Simulation summary

Task: estimate the HSEsol result for a free-standing 2D crystal of TaRhS4.
Answer: calculated E_gap 0.99 eV

Task: estimate the HSE06@PBE result for rocksalt MgS (Fm-3m) (biaxially strained by +1.5% in the (001) plane).
Answer: calculated E_gap 3.68 eV

Q: What does HSE06@PBE give for tetragonal LaOCl (P4/nmm)?
A: The calculated E_gap is 6.39 eV.

Task: estimate the PBEsol result for KLiNb2O6 (R32).
Answer: calculated E_gap 1.95 eV

Task: estimate the LDA result for wurtzite MgTe (P63mc) (-4.5% biaxial strain in the (0001) plane).
Answer: calculated E_gap 2.30 eV
Experiment gives unstrained MgTe (β, wurtzite, P63mc) a band gap of 3.49 eV (direct).

Task: estimate the LDA result for GaAlNP (Pmm2) (biaxially strained by +1% in the (001) plane).
Answer: calculated E_gap 0.00 eV

Q: What does PBE+D3(BJ) give for CaCO3 (Pnma) (biaxially strained by +1% in the (010) plane)?
A: The calculated E_gap is 4.67 eV.

Task: estimate the HSEsol result for ordered SrZr0.5Ti0.5O3 (I4/m).
Answer: calculated E_gap 4.05 eV

Task: estimate the r2SCAN result for MgGeSi2N4 (I-4) (remark: doubtful: so small a gap may close between the k-points).
Answer: calculated E_gap 0.07 eV

Q: What does SCAN give for PtPdSi (F-43m)?
A: The calculated E_gap is 0.00 eV.

Task: estimate the PBE result for half-Heusler NdPdBi (remark: not the ground state).
Answer: calculated E_gap 0.00 eV

Task: estimate the GW (G0W0@PBE) result for Cs2PtH6 (Fm-3m).
Answer: calculated E_gap 6.14 eV

Task: estimate the optB88-vdW result for VMoN2 (R-3m) (on the lattice of ZrMoN2).
Answer: calculated E_gap 0.00 eV

Task: estimate the GFN1-xTB (tight binding) result for WMoSe4 (P-6m2) (+1.6% biaxial strain in the (0001) plane, other dimensions held) (remark: doubtful: it relaxed to a cell whose proportions differ from the given one's by over 8%).
Answer: calculated E_gap 0.85 eV
Experimentally, Mo0.5W0.5Se2 (monolayer, P63/mmc) has an optical gap of 1.65 eV (monolayer, 12 K, photoluminescence).

Q: What does PBEsol give for AuCuIn2O4 (C2/m) (uniaxially strained by -2.4% along [100], zero transverse strain)?
A: The calculated E_gap is 0.41 eV.

Q: What does LDA give for rocksalt TiN (-0.75% strain applied along the [110] axis)?
A: The calculated E_gap is 0.00 eV.
When unstrained TiN (rock-salt (B1), Fm-3m) is measured, the band gap is 0 eV (a metal, no gap).

Q: What does PBEsol give for a free-standing 2D crystal of TiPtSe4 (constrained to the SnPtSe4 lattice)?
A: The calculated E_gap is 0.21 eV.

Q: What does rev-vdW-DF2 give for YbGePCl (R3m) (+1.6% biaxial strain in the (0001) plane, other dimensions held) (remark: 4f levels left out)?
A: The calculated E_gap is 1.13 eV.

Task: estimate the HSE06@PBE result for BaCa2F6 (P-3m1).
Answer: calculated E_gap 8.83 eV

Q: What does PBE0@PBE give for Ge2SiN4 (P21/m) (-2.4% (010) biaxial strain, out-of-plane dimension fixed)?
A: The calculated E_gap is 5.21 eV.

Q: What does r2SCAN+D4 give for a free-standing 2D crystal of InS (in-plane uniaxial ε = +1.6%, ⊥ shortest lattice translation)?
A: The calculated E_gap is 2.03 eV.

Q: What does HSE06@PBE give for ZrSnSi2O8 (Immm)?
A: The calculated E_gap is 4.32 eV.

Q: What does HSEsol give for ordered Hf0.5Ti0.5S2 (I-4m2) (biaxially strained by +1% in the (100) plane)?
A: The calculated E_gap is 0.51 eV.

Q: What does GW (G0W0@PBE) give for AuInCl4 (C2/m) (at 1 GPa)?
A: The calculated E_gap is 2.36 eV.